Computed values

rutile MgF2 [P42/mnm] by hybrid DFT (HSE06) → calculated direct gap Eg,dir 9.518 eV [observed: band gap 12.0 eV]
rock-salt magnesium monoxide by GW (G0W0@PBE) → calculated direct gap Eg,dir 7.203 eV [observed: band gap 7.8 eV (rock-salt, approximate)]
HfO2SSn [P4/mmm], at 4 GPa by HSE06@PBE → calculated direct gap Eg,dir 1.163 eV
MgO3Zn2 [P63mc] by HSE06@PBE → calculated direct gap Eg,dir 3.183 eV [observed: MgO3Zn2 (alloy, P63mc): band gap 3.99 eV (film, optical transmission)]
ordered Mg0.5Cd0.5Se [R3m], +1% biaxial strain parallel to (10-10) by DFT (PBEsol) → calculated direct gap Eg,dir 1.306 eV
HfSn3S8 [R-3m], -1.5% uniaxial strain along [1-100] by HSE06@PBE → calculated direct gap Eg,dir 1.523 eV
cubic antiperovskite Ca3GeO [Pm-3m] by r2SCAN+rVV10 → calculated direct gap Eg,dir 0.216 eV [observed: Ca3GeO (Imma): band gap 0.8 eV (powder, diffuse reflectance)]
lead metastannate [R32] by DFT (PBE) → calculated direct gap Eg,dir 1.435 eV [observed: PbSnO3 (Fd-3m): band gap 2.8 eV (powder, UV-vis diffuse reflectance)]
H2KO3PS [Cm], +1% biaxial strain parallel to (100) by DFT (PBE) → calculated direct gap Eg,dir 4.776 eV
SSe5Sn3, two-dimensional crystal by hybrid DFT (HSE06) → calculated direct gap Eg,dir 1.880 eV
Al2O6SrZr [P4/mmm] by GW (G0W0@PBE) → calculated direct gap Eg,dir 3.830 eV
BaCaO12Sb4 [P-31m] by HSE06@PBE → calculated direct gap Eg,dir 4.830 eV